DFT results

formula & space group & case & method & remark & result & measured \\
\hline
copper zinc tin sulphide & I$\bar{4}$ & +3% [001] uniaxial strain, lateral dimensions fixed & HSE & without LO-TO splitting & maximum zone-center phonon frequency (no LO-TO splitting) 343 cm⁻¹ & unstrained Cu2ZnSnS4 (I-4): highest zone-centre phonon = 352 cm⁻¹ (single crystal, polarised Raman scattering) \\
MgAg$_{2}$Cu & I4/mmm & - & r2SCAN+SOC & - & volume per atom 16.0 Å3/atom & - \\
AlBP$_{2}$ & P3m1 & at 6 GPa & HSE12 & - & theoretical smallest valence-to-conduction band gap at the same k-point 2.552 eV & - \\
BaCuSn & P$\bar{6}$m2 & - & MVS & - & theoretical band gap 0.00 eV & - \\
antiperovskite Ca3PbO & Pm-3m & - & MACE-MPA-0 (machine-learned potential) & - & highest Γ-point phonon frequency of the simulation cell 276.9 cm⁻¹ & - \\
NiCuGa & Amm2 & - & r2SCAN+rVV10 & - & volume per atom 13.8 Å3/atom & - \\
Sc$_{2}$RhNi & P4/mmm & - & HSE & - & volume per atom 16.1 Å3/atom & - \\
Mg$_{2}$Y$_{2}$LuIn & P$\bar{3}$m1 & - & r2SCAN+D3(BJ)-ATM & - & volume per atom 25.9 Å3/atom & - \\
PNO$_{2}$Br$_{6}$ & C2/m & - & r2SCAN+D3(BJ) & - & enthalpy of formation -0.24 eV/atom & - \\
Ni$_{3}$Ag & Pmm2 & - & r²SCAN & doubtful & volume per atom 12.3 Å3/atom & - \\
chalcopyrite zinc silicon nitride & - & +2.4% biaxial strain in (001), no Poisson relaxation & r²SCAN & - & mean NN distance 1.847 angstrom; min. Si–1NN distance 1.766 angstrom; maximum first-shell Si–neighbour separation r$_{max}$ 1.766 angstrom & - \\
VPd$_{2}$Zn & P4/mmm & - & GGA-PBEsol & - & density of electronic states g(E) within roughly 0.2 eV on either side of the Fermi level 0.594 states/eV per atom; mean carrier speed at the Fermi energy 4.212 10⁵ m/s; isotropic shear modulus μ (Hill approximation) 86.64 GPa; Young's modulus (Voigt–Reuss–Hill average) 225.8 GPa; elastic stiffness c11 347.9 GPa; elastic stiffness c12 81.05 GPa & - \\
bismuth iron oxide & R$\bar{3}$c & - & HSE & - & theoretical band gap 2.13 eV & - \\
Mg4BeCdTe6 & Cm & - & GGA-PBEsol & - & enthalpy of formation -0.65 eV/atom & - \\
CsK2P & Fm-3m & - & HSE & - & theoretical smallest valence-to-conduction band gap at the same k-point 1.914 eV & - \\
Cu2SiS3 & Cmc21 & -3% biaxial strain in the (001) plane & PBE0-1/3 & without LO-TO splitting & maximum zone-center phonon frequency (no LO-TO splitting) 610 cm⁻¹ & - \\
Zn$_{2}$AlBiO$_{6}$ & R3 & - & r²SCAN & doubtful: the result may have an error that comes from the set-up or the analysis & maximum first-shell Zn–neighbour separation r$_{max}$ 2.255 angstrom & - \\
Cu$_{2}$CdPbS$_{2}$Se$_{2}$ & C2 & - & PET-OMAD-S (machine-learned potential) & - & volume per atom 23.1 Å3/atom & - \\
distrontium stannate & Cmce & - & LDA+U & - & average electronic part of the relative permittivity 3.968; long-wavelength index of refraction (isotropic average) 1.992 & - \\
stannite Cu$_{2}$HgSnSe$_{4}$ & I$\bar{4}$2m & - & optPBE-vdW & - & volume per atom 26.1 Å3/atom & volume = 24.25 Å³/atom (diffraction) \\
In$_{7}$NP$_{3}$As$_{3}$ & R3m & - & GGA-PBEsol & - & isotropic shear modulus μ (Hill approximation) 27.21 GPa; Young's modulus (Voigt–Reuss–Hill average) 71.57 GPa; elastic stiffness c11 102.9 GPa; elastic stiffness c12 47.52 GPa; elastic stiffness c13 39.60 GPa; elastic stiffness c33 122.7 GPa & - \\
Cu3AsSe4 & P-43m & - & HSE & - & density of electronic states g(E) within roughly 0.2 eV on either side of the Fermi level 0.151 states/eV per atom; isotropic shear modulus μ (Hill approximation) 25.71 GPa; Young's modulus (Voigt–Reuss–Hill average) 68.05 GPa; elastic stiffness c11 85.57 GPa; elastic stiffness c12 53.71 GPa; elastic stiffness c44 35.43 GPa & Cu3AsSe4 (I-42m): shear modulus = 25.2 GPa (298 K, ultrasound), Young's modulus = 70 GPa (298 K) \\
CdBiP & C2 & - & PET-MAD-S 1.6 (machine-learned potential) & - & lowest optical phonon frequency at Γ (imaginary shown as negative) 40.76 cm⁻¹ & - \\
Na$_{3}$CuCl$_{4}$ & I$\bar{4}$2m & - & HSE & - & electron effective mass m* 0.44 m_0 & - \\
SnGeSi$_{3}$ & R3m & - & HSE & - & theoretical smallest valence-to-conduction band gap at the same k-point 0.354 eV & - \\
Sc3CuAl3Ge2 & P-62m & - & r²SCAN & doubtful & density of electronic states g(E) within roughly 0.2 eV on either side of the Fermi level 0.489 states/eV per atom & - \\
TaRh2Zn & Pmmm & - & r²SCAN & - & lattice parameter a 2.933 angstrom; lattice constant b 3.432 angstrom; unit cell dimension c 5.802 angstrom; ρ 12.86 g cm⁻³; mean NN distance 2.674 angstrom & - \\
BaMgTiSe$_{4}$ & P4/nbm & - & r²SCAN & - & ρ 3.943 g cm⁻³; mean NN distance 2.573 angstrom; lattice parameter a 8.260 angstrom; unit cell dimension c 6.485 angstrom; Mg-site bond length averaged over the 4 nearest neighbours 2.582 angstrom & - \\
Cd5Se3Te2 & Imm2 & -1.6% biaxial strain in the (010) plane & bond-order (force field) & - & energy difference ΔE with respect to the unstrained lattice 3.388 meV atom⁻¹; mean biaxial stress (tension positive) -1.142 GPa & - \\
Ca$_{3}$InAsO$_{3}$ & P6$_{3}$/mmc & - & r²SCAN & - & electron effective mass m* 0.14 m_0 & - \\
Ni$_{3}$In$_{2}$Se$_{2}$ shandite & - & - & r²SCAN & - & lattice parameter a 5.417 angstrom; unit cell dimension c 14.16 angstrom; ρ 7.800 g cm⁻³; mean NN distance 2.411 angstrom; min. Se–1NN distance 2.267 angstrom; maximum first-shell Se–neighbour separation r$_{max}$ 2.267 angstrom & a = 5.42, c = 14.214 Å (powder XRD) \\
Mg$_{2}$Pb$_{3}$S$_{4}$Se & R3m & - & TASK & - & harmonic mean of the directional hole effective masses 0.928 m_0 & - \\